First-principles data

MnB12CAs (space group Ima2, no. 46); PBE; mean atomic volume: 8.3 A^3/atom
BaTiO2S (space group Pm), -2.4% uniaxial strain along [010]; r²SCAN; computed energy band gap: 2.02 eV
indium phosphide InP, -2% biaxial strain in the (001) plane; LDA; mean atomic volume: 24.4 A^3/atom; vs experimental value: unstrained InP (F-43m): volume 25.27 Å³/atom (diffraction)
Tm-Li-In compound TmLi2In (space group Fm-3m, no. 225), on the lattice of TmAu2In; PBE+U; density of electronic states g(E) within roughly 0.2 eV on either side of the Fermi level: 2.334 states/eV per atom; Fermi velocity averaged over the Fermi surface: 0.950 10⁵ m/s; DOS spin polarization near EF: -83.97 %; maximum site-projected spin moment: 1.403 μ_B
scandium lutetium indium oxide ScLuIn2O6 (space group P-3m1, no. 164); MACE-MPA-0 (machine-learned potential); compression modulus: 154 GPa
Mg3CdGe2Si2N8 (space group P1, no. 1); PET-OMat-S (machine-learned potential); min. optical phonon freq. at Γ (imag. as negative): 125.2 cm^-1
antifluorite Mg2Ge (space group Fm-3m); MACE-MPA-0 (machine-learned potential); min. optical phonon freq. at Γ (imag. as negative): 207.8 cm^-1
β-Sn3N4 (space group P63/m); revPBE (remark: doubtful: it includes the strain energy of another functional's geometry); heat of formation: 0.47 eV/atom
Co-In compound CoIn3 (space group P42/mnm, no. 136), -0.75% biaxial strain in the (001) plane; PBEsol; out-of-plane strain ε⊥ for the (001) orientation: 0.742 %
AlBNP (space group P3m1, no. 156), -3% biaxial strain in the (0001) plane, other dimensions held; PBE; electron effective mass m*: 0.42 m₀
Sn2W2S7Se (space group P3m1, no. 156); PET-MAD-S 1.6 (machine-learned potential) (remark: doubtful: it includes the strain energy of another functional's geometry); heat of formation: -0.43 eV/atom
Sn4C3Ge (space group P3m1, no. 156), at 2 GPa; rev-vdW-DF2; computed energy band gap: 0.00 eV
tetragonal SiS2 (space group I-42d); LDA (remark: doubtful: it includes the strain energy of another functional's geometry); ΔE relative to Ibam: -16.47 meV per atom
Si4Ge3C (space group P-43m, no. 215), -1.5% uniaxial strain along [111]; LDA; electronic DOS g(EF): 0.062 states/eV per atom
CoPSe3 (space group R-3, no. 148), at 8 GPa; r2SCAN+rVV10; density of electronic states g(E) within roughly 0.2 eV on either side of the Fermi level: 0.395 states/eV per atom
Zn2SSe (space group P3m1, no. 156), +2% biaxial strain in the (0001) plane, other dimensions held; Stillinger-Weber (force field) (remark: without LO-TO splitting); highest phonon wavenumber at q = 0 (without LO–TO splitting): 429 cm^-1
Mg4As2Se (space group P-6m2); HSE06+D3(BJ)-ATM; computed energy band gap: 1.31 eV
SnGe2Si3N8 (space group C2, no. 5); WC (remark: doubtful); harmonic average of the effective mass of holes over crystal directions: 1.311 m₀
Zn3S2Te (space group P3m1); r²SCAN; heat of formation: -0.78 eV/atom
RhAuPb4 (space group I422); PBE; min. optical phonon freq. at Γ (imag. as negative): 39.05 cm^-1
gallium aluminum antimonide Ga2AlSb3 (space group P3m1, no. 156); LDA; electron effective mass m*: 0.03 m₀
indium yttrium aluminum nitride In2YAlN4 (space group Pm, no. 6); PBEsol; ρ: 5.740 g/cm³; ⟨dNN⟩: 2.038 angstrom; length of lattice vector a: 5.433 angstrom; b: 3.472 angstrom; c lattice constant: 6.159 angstrom; β (conventional cell): 90.64 degrees
magnesium zinc oxide MgZn3O4 (space group P3m1, no. 156), +1% biaxial strain in the (0001) plane; HSE06@PBE; computed lowest direct bandgap: 2.989 eV; vs experimental value: Mg0.25Zn0.75O (alloy, wurtzite, P63mc): band gap 3.8 eV (film, 300 K, optical absorption)
h-BN (space group P63/mmc), at 1 GPa; rev-vdW-DF2; min. optical phonon freq. at Γ (imag. as negative): 41.06 cm^-1